Simulation summary

At the PBEsol level, trigonal TiSi2C3 (P3m1) shows an orientationally averaged effective hole mass (harmonic average) of 0.747 mₑ, a Voigt–Reuss–Hill shear modulus of 80.62 GPa, an isotropic Young's modulus in the Voigt–Reuss–Hill (VRH) scheme of 213.2 GPa, a C11 of 390.9 GPa and a C12 of 113.1 GPa. According to HSE06, monoclinic Mg4TaNbN6 (C2) has a theoretical E_gap of 2.5 eV. At the WC level, trigonal Al6As5Sb (P3m1) (biaxially strained by +1.5% in the (0001) plane) shows a theoretical minimum vertical band gap of 0.668 eV. At the r2SCAN+D3(BJ) level, orthorhombic PSF3 (thiophosphoryl fluoride) (Pmn2_1) (at 1.5 gigapascals) (remark: without LO-TO splitting) shows a highest phonon wavenumber at q = 0 (without LO–TO splitting) of 957 cm-1. At the MACE-MPA-0 (machine-learned potential) level, orthorhombic La2Co4Ge3As (Amm2) shows a bulk modulus B0 of 108 GPa. According to r2SCAN, monoclinic CaMgFe4O6 (C2/m) has a largest normal-mode wavenumber at the simulation cell's Brillouin-zone center of 515.9 cm-1 and a maximum site-projected spin moment of 3.591 μB. At the PBEsol level, orthorhombic BaSr2MgTe4 (Cmmm) shows a low-frequency dielectric constant of 15. At the SOGGA11 level, orthorhombic LaLuAg2Cu2Zn6 (Imm2) shows a theoretical E_gap of 0.0 eV. According to vdW-DF-C09, hexagonal HfZrCS (P-6m2) (remark: doubtful: it includes the strain energy of another functional's geometry) has a ΔEf of -1.6 eV atom⁻¹. According to r2SCAN, tetragonal CdSiP2 (cadmium silicon phosphide) (I-42d) (+2% (100) biaxial strain, out-of-plane dimension fixed) has a lowest ω_opt(Γ) (< 0 if imaginary) of 71.39 cm-1, a mean clamped-ion dielectric constant of 9.731 and a polarization-averaged long-wavelength refractive index of 3.119. When unstrained CdSiP2 (I-42d) is measured, the refractive index is 3.16 (at 1067 nm, in the basal plane, quoted index for the OPO signal beam). According to PBEsol, tetragonal TiZn2Ge (P4/mmm) (using the HfZn2Ge cell parameters) has an electron-phonon resistivity at 300 K of 15 micro-ohm cm. According to HSE06, monoclinic La2Rh2Ag (P2/m) (biaxially strained by +1.2% in the (001) plane) has a theoretical E_gap of 0.0 eV.